At the rSCAN level, GaAg (Pm-3m) shows a volume of 17.2 Å³ per atom. Experiment gives it a volume of 15.94 Å³/atom (diffraction).

At the rVV10 level, C10H2I2O2S2 (P21/c) (remark: doubtful) shows a directional harmonic mean hole mass ⟨1/m_h*⟩⁻¹ of 1.371 m₀.

At the HSE06+D3(BJ) level, VSb3Te8 (R-3m) shows a largest atomic spin magnetic moment of 2.098 Bohr magnetons.

According to r2SCAN meta-GGA, AlAu2Zr (P6_3/mmc) has a volume of 18.5 Å³ per atom.

According to MVS, SnMn2YSi (I4mm) (+2% uniaxial strain along [110]) has a density of states N(E) averaged over approximately E_F ± 0.4 eV of 0.585 states/eV per atom and a largest atomic spin magnetic moment of 3.259 Bohr magnetons.

According to HSE06 hybrid DFT, CsSnBiBr6 (P312) has a computed electronic band gap of 3.30 eV.

According to GGA-PBEsol, Ca4N2Se (Cmcm) has a volume of 19.3 Å³ per atom.

According to r2SCAN meta-GGA, AlCu3Ca2Ge4 (P-4m2) has an a-axis lattice constant of 4.046 Å, a unit-cell parameter c of 10.78 Å, a D_calc of 5.537 g/cm3 and an avg. NN distance r_NN of 2.585 Å.

According to GGA-PBEsol, Au3Cu3Ni2 (P2/m) (on the lattice of Pt2Cu3Au3) has a computed electronic band gap of 0.00 eV.

According to PBEsol+DMFT, HfCrIr6 (P4/mmm) (on the lattice of HfCrPt6) has a computed electronic band gap of 0.00 eV.

According to vdW-DF3-opt2, ordered NaBr0.5I0.5 (P4/mmm) has a Voigt–Reuss–Hill shear modulus of 11.34 GPa, an isotropic Young's modulus in the Voigt–Reuss–Hill (VRH) scheme of 28.59 GPa, an elastic stiffness c11 of 34.59 GPa, an elastic stiffness c12 of 16.97 GPa and an elastic stiffness c13 of 8.04 GPa.

At the rVV10 level, Bi3S4 (R-3m) shows an a-axis lattice constant of 4.245 Å, a unit-cell parameter c of 36.50 Å, a D_calc of 6.603 g/cm3 and an avg. NN distance r_NN of 2.830 Å.

At the revPBE0 level, VLaS4 (I4_1/a) shows a computed E_g^dir of 2.434 eV.

According to r2SCAN meta-GGA, In3Mg2 (R-3m) (-4.5% biaxial strain in the (11-20) plane, other dimensions held) has an avg. NN distance r_NN of 2.930 Å, a shortest In nearest-neighbour distance of 2.923 Å and a longest In bond length in the first coordination shell of 3.397 Å.

According to WC, HfGeO4 (Cmmm) (-3.6% biaxial strain in the (100) plane, other dimensions held) has a strain energy E_s of 55.70 meV per atom and an average in-plane stress (σ_xx + σ_yy)/2 (tensile > 0) of -24.46 GPa.

According to r2SCAN-L, Mo7W5 (P2/m) (-2% biaxial strain in the (001) plane) has a computed electronic band gap of 0.00 eV.